DFT results

GW (G0W0 from r2SCAN) run on barium tungstate (space group I4₁/amd) finished: calculated minimum vertical band gap = 7.140 eV
rev-vdW-DF2 run on demicheleite-(Br) (bismuth sulfobromide) (space group Pnma) finished: electron effective mass = 0.38 m0
WC run on EuMgBi₂ (space group I4/mmm) finished: magnetic moment per atom = 1.71 μB per atom
optPBE-vdW run on cubic BaFeO₃ (space group Pm3̄m), -1.2% axial strain in the [111] direction finished: V/N = 12.3 Å^3/atom; vs experimental value: unstrained BaFeO3 (R3m): volume = 13.08 Å³/atom (293 K, diffraction)